DFT results

Mg3BN3 in P63/m, neutral B interstitial, 28-atom cell by HSE06 -> computed max. energy gap near EF 0.974 eV, computed highest occupied to lowest unoccupied eigenvalue gap 0.974 eV, net spin magnetization integrated over the cell 1 μ_B, largest on-site spin moment 0.291 μ_B
MgZnSe2 in Cm, no. 8 by HSEsol+SOC -> computed max. energy gap near EF 2.662 eV, computed highest occupied to lowest unoccupied eigenvalue gap 2.662 eV
Cu2InAlO4 in Pmma, no. 51 by HSE06 -> computed max. energy gap near EF 2.375 eV, computed highest occupied to lowest unoccupied eigenvalue gap 2.375 eV
zircon-type LuVO4 in I41/amd, no. 141, Br_O, 1 in 24 by r²SCAN+D3(BJ) (remark: doubtful) -> computed max. energy gap near EF 2.242 eV [measured: undoped LuVO4 (I41/amd): band gap = 3.79 eV (normal-incidence reflectance maximum)]
Ca2MoO5 in C2, Na substituting for Ca, 1 in 8 by r²SCAN+D3(BJ) (remark: doubtful) -> computed max. energy gap near EF 1.912 eV
CuBO2 in I-42d, Pb substituting for B, 1 in 10 by HSE06 -> computed max. energy gap near EF 2.599 eV, computed highest occupied to lowest unoccupied eigenvalue gap 0.112 eV, net spin magnetization integrated over the cell 1 μ_B, largest on-site spin moment 0.615 μ_B
InGa5Al2N8 in P-42m, Sn substituting for Ga (site 1 of 2), 1 in 10 by OFR2 -> computed max. energy gap near EF 1.450 eV, computed highest occupied to lowest unoccupied eigenvalue gap 0.000 eV
Ga3B2As5 in Imm2, no. 44 by HISS -> computed max. energy gap near EF 1.545 eV, computed highest occupied to lowest unoccupied eigenvalue gap 1.545 eV
Ga4Al4P7As in R3m, no. 160, Si_Al (site 4 of 4), 1 in 12 by HSE06 -> computed max. energy gap near EF 1.330 eV, computed highest occupied to lowest unoccupied eigenvalue gap 0.000 eV
Na2YScSe4 in P2/m, no. 10 by HISS -> computed max. energy gap near EF 2.834 eV, computed highest occupied to lowest unoccupied eigenvalue gap 2.834 eV, shear modulus (VRH average) 29.45 GPa, polycrystalline Young's modulus (Hill) 72.47 GPa, isotropic Poisson ratio (VRH) 0.231
Hf2Sn3S10 in P-3m1, no. 164, neutral V_Hf, 45-atom cell by DD-PBE0+SOC -> computed max. energy gap near EF 1.615 eV, computed highest occupied to lowest unoccupied eigenvalue gap 1.615 eV
Cs3Li3As2 in R-3m, no. 166, Pb_Li, 1 in 12 by DD-r²SCANH (remark: doubtful) -> computed max. energy gap near EF 1.341 eV
InAlBP3 in P3m1, no. 156, As_P (next to 1 B), 1 in 27 by HISS -> computed max. energy gap near EF 1.226 eV, computed highest occupied to lowest unoccupied eigenvalue gap 1.226 eV
In2S3 in R-3c, Fe substituting for In, 1 in 16 by HISS -> computed max. energy gap near EF 2.321 eV, computed highest occupied to lowest unoccupied eigenvalue gap 2.321 eV, net spin magnetization integrated over the cell 5 μ_B, largest on-site spin moment 4.096 μ_B [measured: undoped In2S3 (I41/amd): band gap = 2.1 eV]
CsAgCdTe2 in I-4m2, Al substituting for Cd, 1 in 5 by LDA -> computed max. energy gap near EF 0.773 eV, computed highest occupied to lowest unoccupied eigenvalue gap 0.000 eV
Zn6SSe5 in Pmm2 by HSE06 -> computed max. energy gap near EF 2.402 eV, computed highest occupied to lowest unoccupied eigenvalue gap 2.402 eV